CoI₂O₆ [No. 4] was studied in LDA+U, where its calculated band gap equals 1.7 eV. Measurements on it find a band gap of 3.7 eV (powder, optical absorption edge).

Nb2TaMo6 [C2/m] was studied in r²SCAN+D3(BJ), where its calculated band gap equals 0.0 eV.

The (101) facet of ZnIr₅W₄ [No. 123] (slab thickness = 11.0 Å) was studied in DFT-PBEsol, where its calculated band gap equals 0.0 eV.

Within DFT-HSE06, ordered Mg₀.₅Cd₀.₂₅Hg₀.₂₅Se [No. 8] is found to have a calculated band gap of 1.9 eV.

Within HISS, a sheet of AuAsTe [Pca21] (1 layer) is found to have a calculated band gap of 1.2 eV.

The (112̄0) facet of GaCdSbSe [No. 160] (slab thickness = 15.1 Å) was studied in DFT-HSE06, where its calculated band gap equals 1.5 eV.

Within DFT-HSE06, the (100) facet of Ta₂TiGe₂ [No. 127] (slab thickness = 13.4 Å) is found to have a calculated band gap of 0.0 eV.

Zn₂Pd₂La [No. 69] was studied in DFT-HSE06, where its calculated band gap equals 0.0 eV.

Within DFT-HSE06, the (110) surface of TaNb2W3 [P4/mmm] (9.1 Å film) is found to have a calculated band gap of 0.0 eV.

Within DFT (LDA), the (112̄0) facet of InZnMoF₆ [No. 149] (slab thickness = 11.0 Å) is found to have a calculated band gap of 0.7 eV.

Within DFT-HSE06, InGa4P4Sb [Cm] is found to have a calculated band gap of 1.4 eV.

The (110) facet of Bi₃Sn₂Au₄ [No. 12] (slab thickness = 7.9 Å) was studied in r²SCAN+SOC, where its calculated band gap equals 0.0 eV.

Within DFT-HSE06, the (100) facet of Pt₂MnTa [No. 139] (slab thickness = 3.9 Å) is found to have a calculated band gap of 0.0 eV.

The (110) facet of Pb₃SSeTe [No. 12] (slab thickness = 12.4 Å) was studied in DFT-r2SCAN, where its calculated band gap equals 1.3 eV.

Within TASK, AgSn2Bi [P21/m] is found to have a calculated band gap of 0.0 eV.

Within DFT-HSE06, KNaO [Cmmm] is found to have a calculated band gap of 2.0 eV.

The (101̄0) facet of Al₂NbHf₃ [No. 164] (slab thickness = 8.3 Å) was studied in SCAN+rVV10, where its calculated band gap equals 0.0 eV.

Within DFT-HSE06, a (001)-oriented slab of AuPtHf₂ (roughly 13 angstroms thick, using the ordered phase's crystallographic axes, outermost hafnium atoms replaced by zirconium) is found to have a calculated band gap of 0.0 eV.

Au₂Ca₄Ge [No. 166] was studied in DFT-HSE06, where its calculated band gap equals 0.0 eV.

Within DFT-r2SCAN, a (110)-oriented slab of In₂Pd₃Sb (roughly 12 angstroms thick, using the ordered phase's crystallographic axes, outermost indium atoms replaced by gallium) is found to have a calculated band gap of 0.0 eV.

ordered LaYbSe₂.₅S₀.₅ [No. 8] was studied in DFT-HSE06 (remark: 4f levels left out), where its calculated band gap equals 1.2 eV.

ordered In₀.₇₅Al₀.₂₅P₀.₅Sb₀.₂₅As₀.₂₅ [No. 8] was studied in GW (G0W0@PBE), where its calculated band gap equals 0.6 eV.

Within DFT-HSE06, the (010) surface of Zr3B4 [Immm] (8.8 Å film) is found to have a calculated band gap of 0.0 eV.

Within TASK, OsCs₂Cl₆ [No. 225] is found to have a calculated band gap of 0.0 eV.